Simulation summary

1. rocksalt indium monophosphide (No. 225): PBE+D3(BJ) density of states within about 0.2 eV of the Fermi level 0.528 states/eV per atom, mean Fermi velocity 7.303 10⁵ m/s, shear modulus (Hill average) 41.19 GPa, Young's modulus (Hill average) 106.1 GPa, energy relative to the wurtzite structure 159.5 meV/atom; vs measured: InP (F-43m): shear modulus 33 GPa, Young's modulus 89 GPa
2. monoclinic Pd$_{2}$NiPtGe$_{4}$ (No. 6), under biaxial strain of -3% in the (100) plane: SevenNet-l3i5 (machine-learned potential) volume 15.7 Å³/atom
3. rhombohedral Cd$_{6}$GaBi (No. 166): DFT (PBE) density of states within about 0.2 eV of the Fermi level 0.390 states/eV per atom
4. WReS$_{4}$, isolated sheet: DFT (PBE) energy of formation -0.53 eV/atom
5. Co₂PtRuSi₄ (#6): DFT (PBEsol) density of states within about 0.2 eV of the Fermi level 0.399 states/eV per atom
6. tetragonal SrSnO3 (I4/mcm): DFT (PBE) volume 13.7 Å³/atom; vs measured: SrSnO3 (Pnma): volume 13.13 Å³/atom (diffraction)
7. tetragonal Cs$_{2}$SbCl$_{6}$ (No. 141), under biaxial strain of -3% in the (100) plane: MACE-MPA-0 (machine-learned potential) energy relative to the unstrained cell 2.888 meV/atom, mean in-plane stress, positive in tension -0.447 GPa
8. hexagonal NbWSi (No. 189): PET-OMat-S (machine-learned potential) energy of formation -0.42 eV/atom
9. Sn4SiGe3 (P3m1), +3% biaxial strain in the (0001) plane: DFT (PBE) (remark: doubtful) energy relative to the unstrained cell 16.80 meV/atom
10. hexagonal CdZn$_{2}$ (No. 191): PET-OMAD-S (machine-learned potential) elastic constant C11 93.57 GPa, elastic constant C12 75.59 GPa, elastic constant C13 54.00 GPa, elastic constant C33 66.06 GPa, elastic constant C44 -14.79 GPa
11. monoclinic YGaAl$_{2}$N$_{4}$ (No. 12), +1% strain along [100], no Poisson relaxation: DFT-LDA calculated smallest direct gap 1.856 eV
12. orthorhombic HfZrTi$_{2}$O$_{8}$ (No. 21), +3.6% strain along [001], no Poisson relaxation: DFT (PBEsol) energy relative to the unstrained cell 13.34 meV/atom, uniaxial stress, positive in tension 9.374 GPa